DFT-HSE06 predicts that the zirconium chromium arsenide ZrCrAs (#62) has a volume per atom of 17.0 Å3/atom.
PET-OMat-S+D3(BJ) (machine-learned potential) gives Ca2SbI (#156) a volume per atom of 37.6 Å3/atom.
rVV10 gives the indium telluride In3Te4 (#166) (+3% [0001] uniaxial strain) a volume per atom of 33.0 Å3/atom.
DFT-PBEsol predicts that ordered Mg0.25Cd0.75Te (#11) has a volume per atom of 26.8 Å3/atom.
SevenNet-l3i5+D3(BJ) (machine-learned potential) gives F (Fmmm) (at 2 GPa) (remark: doubtful: it relaxed to a cell whose proportions differ from the given one's by over 8%) a volume per atom of 11.5 Å3/atom.
DFT-PBEsol gives the niobium cobalt nickel silicide Nb2Co3NiSi6 (#160) a volume per atom of 13.7 Å3/atom.
r2SCAN+rVV10 gives HfPtS3Te (#156) (+3% [0001] uniaxial strain) a volume per atom of 23.5 Å3/atom.
optPBE-vdW predicts that intermetallic Ta6Al7 (#166) (-3% [11-20] uniaxial strain) has a volume per atom of 16.1 Å3/atom.
DFT-HSE06 predicts that In4BPSb4 (#160) has a volume per atom of 30.4 Å3/atom.
DFT-HSE06 predicts that KNbO3 (Pm-3m) (at 8 GPa) has a volume per atom of 12.2 Å3/atom. In experiments on KNbO3 (P4mm) at ambient pressure, the volume is 12.98 Å³/atom (diffraction).
DFT-r2SCAN gives Cu2RhCo4Ni (P4/mmm) a volume per atom of 11.5 Å3/atom.
MS2 predicts that Ga4C2SSe (I-4) has a volume per atom of 16.8 Å3/atom.
vdW-DF3-opt1 gives silane (SiH4) (#15) (under an applied pressure of 2 GPa) a volume per atom of 9.6 Å3/atom.
rVV10 predicts that the vanadium tin platinum telluride V2SnPt2Te10 (#8) has a volume per atom of 28.3 Å3/atom.
SCAN+rVV10 predicts that the cobalt tungsten germanide Co2WGe3 (#115) has a volume per atom of 14.3 Å3/atom.
SevenNet-0 (machine-learned potential) gives ordered GeS0.25Te0.75 (#160) (under biaxial strain of +0.5% in the (0001) plane) a volume per atom of 27.8 Å3/atom.
DFT-PBEsol predicts that ordered Zr0.5Ti0.5Co (#225) (under biaxial strain of -1.6% in the (111) plane) has a volume per atom of 14.0 Å3/atom.
HSE06+D3(BJ) gives C14H16Sb2S6 (#2) (under an applied pressure of 4 GPa) a volume per atom of 10.1 Å3/atom.
DFT-r2SCAN predicts that Mg2Sn5S5Se2 (R3m) has a volume per atom of 23.4 Å3/atom.
DFT-HSE06 gives Rb2InBiCl6 (R3) a volume per atom of 36.4 Å3/atom.
optB88-vdW gives the potassium tantalum selenide KTaSe2 (#194) a volume per atom of 22.8 Å3/atom.
DFT-HSE06 gives the tungsten silicide WSi8 (#139) a volume per atom of 13.8 Å3/atom.
PET-OMAD-S (machine-learned potential) gives TaNbN2 (Pmma) a volume per atom of 10.4 Å3/atom.
HISS gives the lead carbide Pb3C (#67) a volume per atom of 25.6 Å3/atom.